Calculated properties

Crystal  Space group  Case  observed  Method  Volume [Å³ per atom]
CrB-type YSi  Cmcm  -  -  optPBE-vdW  21.9
CaSn₂Se₃  P-3m1  -  -  PET-OMAD-S (machine-learned potential)  26.4
ordered CsBa₀.₅Sr₀.₅Bi  P-4m2  -  -  HSE06 hybrid DFT  53.3
Zr₂MoAu  Fm-3m  -  -  MACE-MPA-0 (machine-learned potential)  18.9
ordered Mg₀.₅Zn₀.₅O  Pmn2₁  -0.8% (001) biaxial strain  -  r2SCAN meta-GGA  12.3
ordered In₀.₇₅Al₀.₂₅As  P3m1  -0.75% (0001) biaxial strain  -  r2SCAN meta-GGA  26.7
Ti₂WAl₃  P2/m  -  -  HSE12s+SOC  15.6
TiS₂  P4₂/mnm  under 6 GPa  TiS2 (C2/m) at ambient pressure: volume = 39.12 Å³/atom (diffraction)  DFT-LDA  17.4
ordered Mo₀.₅W₀.₅N  P-6m2  -  -  DFT (PBEsol)  11.5
YCdGa  P6₃mc  under 4 GPa  -  MS1  21.2
SrMg₂P₂  P-3m1  +2.4% uniaxial deformation along [0001]  -  DFT (PBEsol)  23.1
Ti₃Co₂Cu  P4/mmm  +3% (001) biaxial strain  -  EAM (force field)  14.5
AuCuSb  F-43m  -  -  DFT-LDA  19.9
NbTi₃C₂N₂  I4/mmm  -  -  PET-OMAD-S (machine-learned potential)  9.9
Zn₂Hg₄TeSe₅  Cm  -  -  SevenNet-0 (machine-learned potential)  29.3
Ir₂Ni₄In₂BC  I4/mmm  -  -  SevenNet-l3i5 (machine-learned potential)  12.8